Calculated properties

We ran r2SCAN on interstitial H in GaTi3N2 [P63/mmc] and found that its binding energy for single-H insertion is -0.25 eV, its effective volume of one added hydrogen atom is 0.5 Å^3 and its change in the cell's net magnetic moment due to a single hydrogen interstitial is 0.00 μB. When the (1 1 6) In<sub>2</sub>AlP<sub>3</sub> surface [I-4m2, No. 119] is calculated with r2SCAN, the valence band maximum below the vacuum level is 5.62 eV. When BaSm<sub>4</sub>Si<sub>3</sub>O<sub>12</sub>Se [P6<sub>3</sub>, No. 173] is calculated with PBEsol, the ΔE(f → empty bands) in the Hubbard-I limit is 7.3 eV. We ran r2SCAN+U on orthoferrite TbFeO<sub>3</sub> and found that its bulk modulus is 196 GPa. In the lab, it shows a bulk modulus of 181 GPa (orthorhombic perovskite, powder, synchrotron XRD in diamond anvil cell). When the (010) surface of MgZn2S3 [Cmc21] is calculated with r2SCAN+rVV10, the surface formation energy is 0.66 J m-2. We ran r2SCAN on ScRh<sub>2</sub>Sb [Fm-3m, No. 225] and found that its ΔE<sub>f</sub> is -0.82 eV atom⁻¹. We ran r2SCAN on Cs2Ga2Sb2O7 [P-3m1] and found that its crystallographic density D<sub>x</sub> is 4.72 g/cm^3, its energy relative to the most stable decomposition products is -35 meV atom⁻¹ and its cohesive energy is 4.28 eV atom⁻¹. We ran r2SCAN, against HSE06's band edges on interstitial O in ZrSi2O6 [C2/c] and found that its position of the defect's donor level below E<sub>CBM</sub> is 5.26 eV, its acceptor ionization energy is 3.25 eV and its depth of the defect's deepest level from the nearer band edge is 3.25 eV. We ran r2SCAN on TlAlSiO4 [P21/c] and found that its ε<sub>elec</sub> from r2SCAN is 3.19. When the (111) surface of Sc4TaRu5 [P4/mmm] is calculated with r2SCAN+rVV10, the work function is 4.12 eV. When the (0 0 1) TaRuB surface [Pmma, No. 51] (slab: large) is calculated with BEEF-vdW, on RPBE's structures, the BEEF-vdW-computed energy of adsorption for CO is -1.84 eV. We ran r2SCAN+rVV10 on Hg<sub>7</sub>Cd<sub>24</sub>TcTe<sub>32</sub> [P-43m, No. 215] and found that its maximum local magnetic moment is 3.44 μB, its μ<sub>0M</sub> is 0.00 T and its energy of the lowest non-ferromagnetic order relative to the ferromagnetic state is -4 meV per magnetic atom.